crystal, space group, system, measured, functional, remark, result
Ge3N4, P31c, -, "a = 8.202, c = 5.941 Å (α), density 5.25 g/cm³ (α)", PBE, -, lattice parameter a 8.297 Å; c lattice constant 6.001 Å; calculated density 5.086 g cm⁻³; mean distance to the closest neighbouring atom 1.850 Å; shortest N nearest-neighbour distance 1.843 Å; maximum first-shell N–neighbour separation r_max 1.867 Å
α-quartz SiO2, No. 154, ε_biax = -1% in the (0001) plane, -, non-SCC DFTB (tight binding), -, softest optical mode frequency at q = 0 (negative if unstable) 115.6 cm-1
Ag3Cu3Sb2, No. 25, -, -, LDA, -, calculated density 9.673 g cm⁻³; mean distance to the closest neighbouring atom 2.662 Å; lattice parameter a 4.247 Å; b 5.654 Å; c lattice constant 5.417 Å; mean distance d_avg of the 12 nearest atoms from the Sb site 2.902 Å
ZrGa8, No. 139, -, -, LDA, -, average volume per atom 16.9 Å³ per atom
CuYS2, No. 122, -, -, PBE0, -, calculated lowest direct band-gap energy E_dir 3.388 eV
La2MnAlO6, No. 123, -, -, SCAN, doubtful, near-EF spin polarization 71.26 %
BaHg, No. 221, -, -, PET-OMAD-S (machine-learned potential), -, isotropic aggregate VP 2.357 km s⁻¹; transverse elastic wave velocity in the polycrystal 1.312 km s⁻¹; Debye temperature derived from elastic moduli 133.8 K
Pt2Se3Te, No. 164, ε_biax = -1% in the (0001) plane, -, r2SCAN+D3(BJ), -, lattice strain Δd/d0 of the (0001) planes 2.091 %
ScMn6Sn4Ge2, No. 191, -, -, optB86b-vdW, doubtful: it includes the strain energy of another functional's geometry, ΔEf -0.23 eV atom⁻¹
Sc3In2N5, R-3m, -, -, PBE, -, electron band mass 0.62 m_0
Li2SbBiO6, No. 146, -, -, AM05, -, calculated VBM–CBM gap 1.75 eV
Ge3Si, No. 186, -, -, PET-OMat-S (machine-learned potential), -, average volume per atom 22.9 Å³ per atom
ScGaO3, No. 8, -, -, r²SCAN, -, lattice parameter a 11.83 Å; b 3.094 Å; c lattice constant 6.409 Å; calculated density 4.809 g cm⁻³; mean distance to the closest neighbouring atom 1.940 Å; lattice parameter β (conventional cell) 106.7 degrees
In2Ga2PAs3, No. 160, -, -, PBE, -, average volume per atom 25.9 Å³ per atom
GaNbC2, P63mc, on the lattice of GaVC2, -, PET-OMat-S (machine-learned potential), -, softest optical mode frequency at q = 0 (negative if unstable) 53.35 cm-1
Cd4ZnSe2Te3, No. 44, -, -, PBEsol, -, calculated lowest direct band-gap energy E_dir 0.491 eV
MgGeO3, No. 148, constrained to the MgSnO3 lattice, "unstrained MgGeO3 (ilmenite, R-3): bulk modulus 195 GPa (diamond-anvil powder XRD)", PBE, -, incompressibility 75 GPa
Mg3Cd2ZnSe6, No. 1, "ordering with P1 symmetry, 60% of pairs unlike", -, PBEsol, -, electron band mass 0.13 m_0
ScBa2TaO6, No. 123, "ordering with P4/mmm symmetry, 67% of pairs unlike", -, PBEsol, -, ΔEf -3.31 eV atom⁻¹
BiSb3S2Te4, No. 8, uniaxial [100] strain of +1.6%, -, PBE+D3(BJ), -, maximum first-shell Bi–neighbour separation r_max 3.216 Å; mean transverse strain ε_trans -0.394 %
Pt2Si3, P63/mmc, +2% uniaxial strain along [1-100], "Pt2Si3 (P63/mmc): a = 3.841, c = 11.924 Å (film, X-ray diffraction)", PBE, -, lattice parameter a 3.984 Å; c lattice constant 12.07 Å; calculated density 9.664 g cm⁻³; mean distance to the closest neighbouring atom 2.478 Å; shortest Pt nearest-neighbour distance 2.434 Å; maximum first-shell Pt–neighbour separation r_max 2.732 Å
Ag5CuSn2, Pm, -, -, PET-MAD-S 1.6 (machine-learned potential), -, incompressibility 83 GPa
Ca3Tb4Mn4Sn13, No. 83, -, -, PBE, -, average volume per atom 25.3 Å³ per atom
Sr2TiRuO6, P4/mmm, at 4.5 GPa, -, PBEsol, -, calculated VBM–CBM gap 0.00 eV
W3MoSe4Te4, No. 25, -, -, HSE06, -, calculated VBM–CBM gap 1.14 eV
LaY5Al2O12, No. 8, applied [001]–[010] shear of +3.38%, -, LDA, -, electron band mass 0.49 m_0
WPb2, No. 180, -, -, PBEsol, -, N(E) within ~0.2 eV of EF 0.627 states/eV per atom
MnNi2Cu, No. 65, -, -, LDA, not the ground state, N(E) within ~0.2 eV of EF 1.099 states/eV per atom; average electron speed at the Fermi level 2.573 10⁵ m/s; highest spin magnetic moment among all atomic sites 2.069 Bohr magnetons
CdZn3S2Se2, No. 160, "+2.4% equibiaxial strain in (11-20), other strain components zero", -, PBEsol, -, softest optical mode frequency at q = 0 (negative if unstable) 40.39 cm-1
YScO3, No. 167, -, -, PBEsol, -, orientationally averaged effective hole mass (harmonic average) 0.757 m_0
GaAlNSb, No. 160, at 2 GPa, -, PBE+D3(BJ), "doubtful: the k-mesh, or the interpolation on it, may be too coarse", N(E) within ~0.2 eV of EF 0.237 states/eV per atom; average electron speed at the Fermi level 9.205 10⁵ m/s
MoWTe4, No. 187, -, -, optB88-vdW, -, average volume per atom 27.4 Å³ per atom